Computed values

Crystal  Space group  System  Method  Remark  Result  measured
cubic perovskite BaMoO3  Pm-3m  -1% uniaxial strain along [001]  PBEsol  without LO-TO splitting  highest Γ-point phonon frequency 591 1/cm  -
SrB2SiS6  P1  -  PBEsol  -  atomic volume 18 A^3/atom  -
Ag3Sc2InSe6  C2/m  -  HSE06  -  energy of mixing ΔE_mix (reference states: AgScSe2 and AgInSe2, both in space group R-3m) 15.60 meV atom⁻¹; hole effective mass (harmonic mean over directions) 0.455 m_e  -
rock-salt hafnium(III) nitride  -  -  PBEsol  -  atomic volume 11 A^3/atom  volume = 11.53 Å³/atom (diffraction)
ZrTi2S2Se4  C2/m  -  r²SCAN+rVV10  -  lowest Γ-point phonon frequency excluding acoustic modes (imaginary reported as negative) 65.58 1/cm  -
wolframite-type NiMoO4  P2/c  +1.2% uniaxial strain along [100]  HSE06  not the ground state  lattice parameter a 4.659 Å; unit cell dimension b 5.663 Å; unit-cell parameter c 4.835 Å; density ρ 5.692 g cm⁻³; average nearest-neighbor distance ⟨d_NN⟩ 1.850 Å; shortest O–neighbor distance in the first coordination shell 1.771 Å  -
TaZrCN  Pmm2  on the lattice of HfZrCN  r2SCAN  -  EPC constant λ 0.405; electron mean free path λ (300 K) 7.855 nm  -
SnSi3  P-4m2  at 1 GPa  PBEsol on HSE06 bands+SOC  doubtful  electron mobility (directional average, 300 K) 1949 cm²/(V s); μ_n (⊥ c, T = 300 K) 1356 cm²/(V s); 300 K electron mobility along the crystallographic c-axis 3136 cm²/(V s); 300 K hole mobility μ_p, avg. over crystal directions 3517 cm²/(V s); basal-plane μ_p at 300 K 3534 cm²/(V s); hole mobility along the c axis at 300 K 3483 cm²/(V s)  -
Fr2CuAgTiSe4  C222  -  PBEsol  -  v_t (polycrystal) 1.658 km/s; Debye temperature from elastic constants 179.1 K  -
TiIr2Ga  I4/mmm  -  r2SCAN  -  lowest Γ-point phonon frequency excluding acoustic modes (imaginary reported as negative) 117.8 1/cm; ρ_ab (phonon-limited, 300 K) 60.84 micro-ohm cm; c-axis electron-phonon resistivity at 300 K 6.571 micro-ohm cm; EPC constant λ 0.325; electron mean free path λ (300 K) 12.08 nm  -
In7Sn2  P-31m  +1.6% biaxial strain in the (11-20) plane, other dimensions held  HSE12s  -  strain energy 3.887 meV atom⁻¹; avg. in-plane stress (+ = tension) 1.422 GPa  -
Rh2CdIn  P4/mmm  -  SCAN+rVV10  -  formation enthalpy -0.3 eV per atom  -
V3IrRh2  C2/m  -  PBEsol  -  formation enthalpy -0.4 eV per atom  -
titanium monoarsenide  P6_3/mmc  +3% uniaxial strain along [11-20]  LAK  -  computed band-gap energy 0.0 eV  -
CaMgScWO6  Cm  -  LDA  -  electronic DOS in a window of about ±0.2 eV centered on the Fermi energy 0.436 states/eV per atom  -
ScHfRu2  Immm  -  HSE06  -  electronic DOS in a window of about ±0.4 eV centered on the Fermi energy 0.373 states/eV per atom  -
RhCuAl2  P4/mmm  -  LDA  doubtful: it includes the strain energy of another functional's geometry  formation enthalpy -0.6 eV per atom  -
CuNbO3  C2/m  +1.6% biaxial strain in the (001) plane  HSE06  -  computed smallest direct gap 2.173 eV  unstrained CuNbO3 (C2/m): smallest direct gap = 2.09 eV (powder, diffuse reflectance)
SrRhGa6  P4/mmm  -  WC  -  formation enthalpy -0.5 eV per atom  -
LaNiGa  P-6m2  -  PBEsol  -  formation enthalpy -0.5 eV per atom  -
V5MoN6  P-62m  -  HSE06  doubtful: it includes the strain energy of another functional's geometry  formation enthalpy -1.2 eV per atom  -
AlB3As2P2  Fmm2  -  PET-OMat-S (machine-learned potential)  -  compression modulus 118 GPa  -
LiY2AuO2Te2  P-4m2  +1.6% uniaxial strain along [100]  OFR2  -  atomic volume 19 A^3/atom  -
MgZn5O6  P-3m1  +1% uniaxial strain along [0001], other dimensions held  PBEsol  -  computed smallest direct gap 1.215 eV  -